DFT-PBEsol predicts that InAlPSb (R3m) has an elastic constant C44 of 25.31 GPa, a Poisson's ratio (Hill average) of 0.284, a Vickers hardness (empirical estimate) of 4.478 GPa, a longitudinal speed of sound in a polycrystal of 4.678 km/s, a transverse speed of sound in a polycrystal of 2.569 km/s and an elastic Debye temperature of 283.5 K.
DFT (LDA) predicts that VPt$_2$Se$_6$ (P$\bar{3}$m1) (at the lattice parameters of VSn$_2$Se$_6$) has a magnetic moment of 0.14 μB per atom.
revPBE predicts that Ni$_2$SnBi (P$\bar{6}$m2) (remark: doubtful) has a mean Fermi velocity of 6.165 10⁵ m/s.
PET-OMAD-S (machine-learned potential) gives chalcopyrite CuInS2 (I-42d) a volume of 20.8 Å³ per atom. Experiment gives it a volume of 21.22 Å³/atom (diffraction).